| Crystal | Space group | Case | Method | Remark | Result | expt. |
|---|---|---|---|---|---|---|
| MnIr2NiAl4 | Cmmm | on the lattice of MnCo2NiAl4 | RPBE | - | density of states within about 0.4 eV of the Fermi energy 0.393 states/eV per atom; spin polarisation near the Fermi level -31.43 %; maximum site-projected spin moment 1.028 μB | - |
| Sn2WMoSe8 | Imm2 | -1.2% strain applied along the [001] axis | r²SCAN+rVV10 | - | density of states within about 0.4 eV of the Fermi energy 0.196 states/eV per atom; strain-induced change in total energy 1.442 meV atom⁻¹; uniaxial stress (tension positive) -1.495 GPa | - |
| CdSe | P63/mmc | - | PBE+D3(BJ) | doubtful | density of states within about 0.4 eV of the Fermi energy 0.047 states/eV per atom | - |
| MnCoPd2 | Pmmm | - | r2SCAN | - | density of states within about 0.4 eV of the Fermi energy 0.774 states/eV per atom; maximum site-projected spin moment 4.060 μB | - |
| Ti3Co2Ni2Si5 | Pmm2 | - | r2SCAN | - | density of states within about 0.4 eV of the Fermi energy 0.372 states/eV per atom | - |
| CrSSe | P3m1 | - | rev-vdW-DF2 | - | density of states within about 0.4 eV of the Fermi energy 0.602 states/eV per atom; spin polarisation near the Fermi level 75.32 %; maximum site-projected spin moment 2.416 μB | - |
| kagome LuMn6Sn6 | - | (0001) in-plane biaxial strain of +1% | PBE | - | density of states within about 0.4 eV of the Fermi energy 0.578 states/eV per atom; spin polarisation near the Fermi level -17.32 %; maximum site-projected spin moment 2.266 μB; strain-induced change in total energy 2.686 meV atom⁻¹; ⟨σ∥⟩ (tension positive) 2.570 GPa | unstrained LuMn6Sn6 (P6/mmm): ordered moment = 2.14 μB (for Mn, 2 K, neutron diffraction) |
| MnFe4B2P | I4/mcm | (100) in-plane biaxial strain of -4.5% | PBEsol | - | density of states within about 0.4 eV of the Fermi energy 0.921 states/eV per atom; spin polarisation near the Fermi level -17.56 %; maximum site-projected spin moment 1.607 μB; strain-induced change in total energy 41.08 meV atom⁻¹; ⟨σ∥⟩ (tension positive) -15.17 GPa | - |
| NbW2MoSe8 | Pmm2 | +1.5% biaxial strain in the (010) plane | PBEsol | doubtful: the average over energy may be far from the value at the Fermi level itself, and can even change the other way | density of states within about 0.4 eV of the Fermi energy 0.253 states/eV per atom | - |
| WMo2ReS8 | P-6m2 | +2% uniaxial strain along [11-20] | PW91 | - | density of states within about 0.4 eV of the Fermi energy 0.260 states/eV per atom | - |
| CrMoN2 | Pnnm | - | LDA | doubtful: the cells may differ in a second way, such as a distortion that only some of them made, so their differences needn't come from the stated change | density of states within about 0.4 eV of the Fermi energy 0.587 states/eV per atom; E − E(Cc ordering) 1.467 meV atom⁻¹ | - |
| Sr3CdFe2O6 | C2/m | - | PBEsol | - | density of states within about 0.4 eV of the Fermi energy 0.332 states/eV per atom; spin polarisation near the Fermi level -53.92 %; maximum site-projected spin moment 2.785 μB | - |
| Ag9InAuBi | P3m1 | - | PBE | doubtful | density of states within about 0.4 eV of the Fermi energy 0.270 states/eV per atom | - |
| Ti10Ge5Si | Amm2 | (100) in-plane biaxial strain of +2% | PBE | - | density of states within about 0.4 eV of the Fermi energy 0.713 states/eV per atom | - |
| NiPtAg2Ru4 | P4/mmm | on the lattice of NiPtAg2Cu4 | r2SCAN | - | density of states within about 0.4 eV of the Fermi energy 1.182 states/eV per atom | - |
| PtPd2NiSi4 | Pm | +3.38% shear deformation between [001] and [010] | r2SCAN | - | density of states within about 0.4 eV of the Fermi energy 0.267 states/eV per atom | - |
| MoTaS2Se2 | P3m1 | - | PBEsol | - | density of states within about 0.4 eV of the Fermi energy 0.338 states/eV per atom | - |
| TaNbAl10 | P312 | (0001) in-plane biaxial strain of +0.75% | PBE | doubtful | density of states within about 0.4 eV of the Fermi energy 0.483 states/eV per atom | - |
| NbMoS4 | Pmma | under an applied pressure of 2 GPa | GFN1-xTB (tight binding) | - | density of states within about 0.4 eV of the Fermi energy 0.565 states/eV per atom | - |
| Sc5FeN6 | P-3m1 | - | AM05 | doubtful | density of states within about 0.4 eV of the Fermi energy 0.226 states/eV per atom; spin polarisation near the Fermi level -76.55 % | - |
| α-Ta5Si3 | I4/mcm | - | PBEsol | - | density of states within about 0.4 eV of the Fermi energy 0.374 states/eV per atom | - |
| Ga3Al3N5P | Cm | (001) in-plane biaxial strain of +3%, no out-of-plane cell relaxation | PBEsol | doubtful | density of states within about 0.4 eV of the Fermi energy 0.021 states/eV per atom | - |
| LuCu6Al6 | Immm | (001) in-plane biaxial strain of +1.6% | PBE | - | density of states within about 0.4 eV of the Fermi energy 0.280 states/eV per atom; strain-induced change in total energy 5.115 meV atom⁻¹; ⟨σ∥⟩ (tension positive) 3.593 GPa | - |
| MnFe6Co | P4/mmm | P4/mmm order with 100% unlike pairs | PBEsol | - | density of states within about 0.4 eV of the Fermi energy 1.026 states/eV per atom; spin polarisation near the Fermi level 25.74 %; maximum site-projected spin moment 2.340 μB | - |
| Ir3Cu4Al5 | Cmm2 | - | PBE | - | density of states within about 0.4 eV of the Fermi energy 0.388 states/eV per atom | - |
| Co3Ni4Sn4 | P3m1 | - | r2SCAN | - | density of states within about 0.4 eV of the Fermi energy 0.667 states/eV per atom; spin polarisation near the Fermi level -40.92 %; maximum site-projected spin moment 1.423 μB | - |
| Mo3ReS4Se4 | P-6m2 | - | r2SCAN | - | density of states within about 0.4 eV of the Fermi energy 0.185 states/eV per atom; spin polarisation near the Fermi level 45.44 %; maximum site-projected spin moment 0.742 μB | - |
| Ni9Al2Ge | P4/mmm | (100) in-plane biaxial strain of +2.25% | PBE | doubtful | density of states within about 0.4 eV of the Fermi energy 0.812 states/eV per atom | - |
| GaBNP | Amm2 | using the AlBNP cell parameters | rVV10 | doubtful | density of states within about 0.4 eV of the Fermi energy 0.095 states/eV per atom | - |
| Mn3S4 | Fd-3m | (111) in-plane biaxial strain of +1.2% | PBE | - | density of states within about 0.4 eV of the Fermi energy 0.609 states/eV per atom; spin polarisation near the Fermi level 58.06 %; maximum site-projected spin moment 3.713 μB | - |
| Pt2Mo2SeTe7 | Pm | - | optB88-vdW | - | density of states within about 0.4 eV of the Fermi energy 0.433 states/eV per atom | - |
| TaSnPt2Te8 | P2/m | - | AM05 | - | density of states within about 0.4 eV of the Fermi energy 0.558 states/eV per atom | - |